[r2SCAN+rVV10] In1 Zr3 [P4/mmm]: average volume per atom = 22.8 Å^3/atom [experiment: In1 Zr3 (Pm-3m): volume 22.18 Å³/atom (diffraction)]
[r2SCAN] Fe15 Mn2 Sm2 [R-3m]: E_f = 0.06 eV atom⁻¹
[HSE06] As1 O5 Sb1 [P212121]: calculated energy gap = 3.95 eV
[r2SCAN] Ba3 O5 Ti1 [I4/mcm]: E_f = -3.18 eV atom⁻¹
[r2SCAN] Al1 Cu1 Te4 Zn2 [I-4]: G = 26 GPa, modulus of elasticity = 67 GPa
[r2SCAN+rVV10] Dy5 Sb2 [Cmcm], (131) facet: surface energy σ = 1.19 J/m2
[DD-r2SCANH with spin-orbit coupling] La2CrO6 [C2/c]: offset of the lowest direct gap above the band gap computed with DD-r²SCANH = 0.01 eV
[r2SCAN] Al5 Mg1 O8 [F-43m], (100) facet: surface energy σ = 0.48 J/m2
[HSE06] Ba1 Mn1 O6 Te1 [P312]: calculated energy gap = 3.85 eV
[Boltzmann equation in r2SCAN] Ir1 La2 O6 [P21/c] (remark: without scattering by spins): max/min LTC anisotropy at 300 K (DFT-r2SCAN + BTE) = 1.30, κ_lat along the lowest-conductivity axis (T = 300 K, BTE, r²SCAN) = 2.76 W/m·K, avg. lattice thermal conductivity (LTC) at 300 K with the r2SCAN meta-GGA = 3.07 W/m·K
[ensemble Monte Carlo (on r2SCAN's valleys corrected by HSE06)] Al1 Na1 Te2 [I4/mcm] (remark: with the atoms held under strain): relative decrease in electron velocity between the peak-velocity field and twice that field = 23 %, maximum of the electron velocity–field curve = 0.97 10⁷ cm/s, electric field to reach 90% of the maximum electron drift velocity = 59 kV/cm, electron mobility parallel to the electric field (Monte Carlo) = 150 cm² V⁻¹ s⁻¹, electron peak-velocity field = 78 kV/cm, average carrier energy for electrons under a 100 kV/cm applied field = 0.364 eV
[r2SCAN] Mg2 P1 Pd6 [Immm]: net magnetic moment μ = 0.00 μB per atom
[PBEsol] ScP5O14 [Pnma], temperature: 300: directionally averaged isotopically pure lattice thermal conductivity κ_lat at 300 K from the Boltzmann transport equation with the PBEsol functional = 1.82 W/m·K, proportion of heat-carrying phonon scattering caused by 4-phonon interactions at 300 K (Peierls-Boltzmann equation, DFT-PBEsol) = 13.1 %, Λ_50 (PBEsol phonon BTE, 300 K) = 7.4 nm
[Boltzmann equation in r2SCAN] Al1 B1 Cu2 Se4 [I-4]: relative coherence contribution to the lattice thermal conductivity at 300 K (BTE, r2SCAN) = 3.00 %, lattice thermal conductivity anisotropy κ_max/κ_min at 300 K (r2SCAN) = 1.11, lowest directional κ_L at 300 K (r2SCAN) = 4.85 W/m·K, r2SCAN average phonon linewidth-to-frequency ratio at 300 K = 2.0 %, orientation-averaged phonon thermal conductivity at 300 K from r²SCAN Boltzmann transport calculations = 5.03 W/m·K
[r2SCAN] Ni3RhGa4 [R3], (3-1-21) surface, no spin: surface energy σ = 1.55 J/m2
[r2SCAN] Cu1 Ga1 Te4 Zn2 [I-42m]: density = 5.76 g/cm^3, decomposition energy ΔE_d (compound minus competing phases) = 5 meV/atom, cohesive energy of the solid = 2.80 eV atom⁻¹